Within PET-OMat-S (machine-learned potential), a substitutional niobium impurity at the indium site (NbIn) in Pd3In (No. 221) (1 in 8) is found to have a substitution energy of -0.5 eV. Within hybrid DFT (HSE06), a substitutional nitrogen impurity at the oxygen site (NO) (site 2 of 2) in a sheet of dichlorodioxomolybdenum(VI) (25% N) is found to have a computed widest gap near the Fermi level of 2.210 eV, a computed gap between filled and empty levels of 0.221 eV, a net spin moment of the cell of 1 μB and a largest spin moment on one atom of 0.449 μB. A (010) film of Mn2GeO4 (about 14 Å thick) was studied in hybrid DFT (HSE06) (remark: not the ground state), where its magnetic moment equals 1.4 μB/atom. Within HISS, the (11-20) surface of PtAu3 (P-6m2) (4.2 Å film) is found to have a work function of 4.9 eV. Rb4CaCdSn2 (No. 12) was studied in optB88-vdW, where its volume equals 43 Å³/atom. the ScPtNiGa(11-20) surface (No. 187) (8.3 Å film) was studied in DFT (r2SCAN), where its computed band gap equals 0.0 eV. Within PET-OMAD-S (machine-learned potential), the scheelite-type calcium molybdenum oxide(101) surface (No. 88) (4.7 Å film) is found to have a surface energy of 0.4 J/m2. VWAs8 (No. 5) was studied in SevenNet-0 (machine-learned potential), where its formation energy equals -0.1 eV/atom. PdAuCu4Al6 (I4/mmm) was studied in DFT (LDA) (remark: doubtful), where its density of states within about 0.4 eV of the Fermi level equals 0.234 states/eV per atom. Within DFT-PBEsol, a neutral O interstitial in Na2LiCoH6 (P-3m1) (60-atom cell, from the pure elements) is found to have a formation energy of -2.6 eV. A substitutional vanadium impurity at the titanium site in a sheet of Hf2TiSe6 (1 in 4) was studied in DFT (r2SCAN), where its lattice constant a equals 6.404 Å, its height between the outermost atoms equals 3.095 Å, its mean distance from the doped site to its 6 nearest neighbours equals 2.570 Å and its change in area per atom equals -0.710 %. Within DFT (r2SCAN), V6MnCo (No. 123) is found to have a density of states within about 0.4 eV of the Fermi level of 0.830 states/eV per atom. A substitutional silicon impurity at the arsenic site (SiAs) (next to 2 Ga and 2 In) in In3GaAs3Sb (No. 25) (1 in 12) was studied in DFT (r2SCAN), where its lattice constant a equals 4.292 Å, its lattice constant b equals 8.649 Å, its lattice constant c equals 6.111 Å, its mean distance from the doped site to its 4 nearest neighbours equals 2.505 Å and its change in volume per atom equals -0.505 %. Within DFT (LDA), Fe3PtB4 (No. 44) is found to have a magnetic moment of 0.4 μB/atom. Neutral antisite rhenium on the zirconium sublattice (ReZr) in a sheet of ZrReS4 (36-atom cell) was studied in hybrid DFT (HSE06) (remark: doubtful), where its work function equals 5.8 eV. La3Y6In9Bi2Te16 (P1) (close pair) was studied in DFT-PBEsol, where its computed gap between filled and empty levels equals 0.000 eV. Within DD-RSH-CAM, a substitutional zinc impurity at the gold site (ZnAu) in Cs3Au2I (No. 123) (25% Zn) is found to have a computed gap between filled and empty levels of 0.000 eV. Within DFT-PBEsol, the HfTi3C2N2(11-20) surface (No. 160) (6.1 Å film) is found to have a density of states within about 0.2 eV of the Fermi level of 0.506 states/eV per atom. Within DFT-PBEsol, Al substituting for Ge (site 2 of 6) in Sn3Ge6Si (Cm) (1 in 18) is found to have a density of states within about 0.4 eV of the Fermi level of 0.155 states/eV per atom. In3PAs2 (No. 6) was studied in hybrid DFT (HSE06), where its computed band gap equals 0.7 eV. Experimentally, In3PAs2 (alloy, F-43m) has a band gap of 0.7 eV (0 K, transmission edge and photoluminescence). Within DFT (r2SCAN), the Li2CaAg2P2(11-20) surface (No. 166) (10.6 Å film) is found to have a surface energy of 0.9 J/m2. Within r2SCAN+SOC, the Ag3Cu(100) surface (No. 129) (7.1 Å film) is found to have a density of states within about 0.2 eV of the Fermi level of 0.279 states/eV per atom. the AcHO2(010) surface (No. 11) (12.2 Å film) was studied in DFT-PBEsol, where its electron affinity equals 1.3 eV. Co2Ni (No. 139) was studied in PBEsol+DMFT, where its largest lasting moment of a d shell in the paramagnet equals 0.825 μB, its largest instantaneous moment of a d shell equals 1.626 μB and its mass enhancement of the quasiparticles equals 2.237. Within hybrid DFT (HSE06), the In2GaP2Sb(010) surface (No. 44) (6.3 Å film) is found to have a computed smallest direct gap of 1.326 eV. The (110) surface of Cr2Mn3Al (P4/mmm) (5.9 Å film) was studied in DFT-PBEsol (remark: doubtful), where its magnetic moment equals 0.4 μB/atom. The (100) surface of Zr4NbN4 (I4/m) (7.1 Å film) was studied in DFT-PBEsol, where its surface energy equals 2.3 J/m2. Within SCAN+rVV10, tungsten(IV) sulfide (No. 166) is found to have a density of states within about 0.4 eV of the Fermi level of 0.391 states/eV per atom. Within hybrid DFT (HSE06), the GaAl2P3(010) surface (No. 36) (10.0 Å film) is found to have a mean distance to the nearest neighbour of 2.317 Å, a distance between the film's outermost nuclei of 8.182 Å and a shortest distance between two atoms of 2.246 Å. Within DFT-PBEsol, neutral antisite iron on the scandium sublattice (FeSc) (site 2 of 5) in Sc12FeAl3 (No. 123) (32-atom cell) (remark: doubtful) is found to have a net spin moment of the cell of 3.814 μB. U3Ru2RhSn3 (No. 174) was studied in OFR2, where its density of states within about 0.4 eV of the Fermi level equals 1.305 states/eV per atom, its spin polarisation near the Fermi level equals 60.29 % and its largest spin moment on one atom equals 1.762 μB. Within WC, Sr2CaCu2 (No. 127) is found to have a density of states within about 0.4 eV of the Fermi level of 0.631 states/eV per atom.